We ran DFT (r2SCAN) on Rb3VO3Se [P21/m] and found that its r2SCAN gap without the coupling is 3.14 eV.
When LaSnF₇ [P2₁/c, no. 14] is calculated with DFT (r2SCAN), the r2SCAN gap without the coupling is 6.45 eV.
We ran DFT (r2SCAN) on CaAgSbTe₃ [P2₁/m, no. 11] and found that its r2SCAN gap without the coupling is 0.93 eV.
We ran DFT (r2SCAN) on CuNbO₃ [R3̄c, no. 167] and found that its r2SCAN gap without the coupling is 0.43 eV. In the lab, CuNbO3 (C2/m) shows a band gap of 2.0 eV.
When Rb2SrCd2S4 [C2/m] is calculated with DFT (r2SCAN), the r2SCAN gap without the coupling is 2.19 eV.
We ran DFT (r2SCAN) on C₄H₄CuN₂O₄Re [P2₁/c, no. 14] and found that its r2SCAN gap without the coupling is 1.21 eV.
When Ba₃SrNb₂O₉ [P6₃/m, no. 176] is calculated with DFT (r2SCAN), the r2SCAN gap without the coupling is 4.12 eV.
We ran DFT (r2SCAN) on RbHTe [Amm2] and found that its r2SCAN gap without the coupling is 0.68 eV.
When Sr₂AgCuS₂F₂ [P4̄m2, no. 115] is calculated with DFT (r2SCAN), the r2SCAN gap without the coupling is 1.69 eV.
We ran DFT (r2SCAN) on Rb₂In₂As₂O [C2/m, no. 12] and found that its r2SCAN gap without the coupling is 1.33 eV.
We ran DFT (r2SCAN) on Cs₂K₄Mg₂O₅ [C2/m, no. 12] and found that its r2SCAN gap without the coupling is 2.53 eV.
We ran DFT (r2SCAN) on Y₂CrO₆ [I4̄2m, no. 121] and found that its r2SCAN gap without the coupling is 2.62 eV.
When BaLa2In2O7 [P42/mnm] is calculated with DFT (r2SCAN), the r2SCAN gap without the coupling is 3.27 eV.
We ran DFT (r2SCAN) on RbKZn₂AsP [P3m1, no. 156] and found that its r2SCAN gap without the coupling is 0.96 eV.
We ran DFT (r2SCAN) on C₇H₉ClN₄O₄S [P1̄, no. 2] and found that its r2SCAN gap without the coupling is 2.05 eV.
When C₆H₁₀Cl₆O₂ [P2₁/c, no. 14] is calculated with DFT (r2SCAN), the r2SCAN gap without the coupling is 3.90 eV.
When CsK3Cu2P2 [Pm] is calculated with DFT (r2SCAN), the r2SCAN gap without the coupling is 1.13 eV.
We ran DFT (r2SCAN) on AlAsS4 [I222] and found that its r2SCAN gap without the coupling is 2.04 eV.
We ran DFT (r2SCAN) on C₂₀H₁₆O₂ [P1̄, no. 2] and found that its r2SCAN gap without the coupling is 2.14 eV.
When CsKPbBr₄ [I4mm, no. 107] is calculated with DFT (r2SCAN), the r2SCAN gap without the coupling is 2.58 eV.
When K₂ZnP₂O₇ [P4₂/mnm, no. 136] is calculated with DFT (r2SCAN), the r2SCAN gap without the coupling is 4.99 eV.
We ran DFT (r2SCAN) on C₁₄H₁₆FN₅O₃ [P1̄, no. 2] and found that its r2SCAN gap without the coupling is 2.52 eV.
When Li₂O₂ [C2/m, no. 12] is calculated with DFT (r2SCAN), the r2SCAN gap without the coupling is 3.28 eV. In the lab, Li2O2 (P63/mmc) shows an optical gap of 3.0 eV (powder, 295 K, UV/Vis diffuse reflectance).
When C12H9InO6 [Pmc21] is calculated with DFT (r2SCAN), the r2SCAN gap without the coupling is 2.57 eV.
When C18H48Ge5 [R3] is calculated with DFT (r2SCAN), the r2SCAN gap without the coupling is 4.93 eV.
We ran DFT (r2SCAN) on Ba₂PoO [P4/nmm, no. 129] and found that its r2SCAN gap without the coupling is 2.02 eV.
We ran DFT (r2SCAN) on Ag₂WSe₄ [I4̄2m, no. 121] and found that its r2SCAN gap without the coupling is 1.17 eV.
We ran DFT (r2SCAN) on TiF₄ [C2/c, no. 15] and found that its r2SCAN gap without the coupling is 5.60 eV.
We ran DFT (r2SCAN) on HgCdGeSe₄ [I4̄, no. 82] and found that its r2SCAN gap without the coupling is 1.03 eV.
We ran DFT (r2SCAN) on NaMoSbO₅ [P2₁/c, no. 14] and found that its r2SCAN gap without the coupling is 3.59 eV.
When Ba₄Nb₂O₉ [P6₃/m, no. 176] is calculated with DFT (r2SCAN), the r2SCAN gap without the coupling is 4.12 eV.
We ran DFT (r2SCAN) on K₅NpO₆ [C2/m, no. 12] and found that its r2SCAN gap without the coupling is 1.61 eV.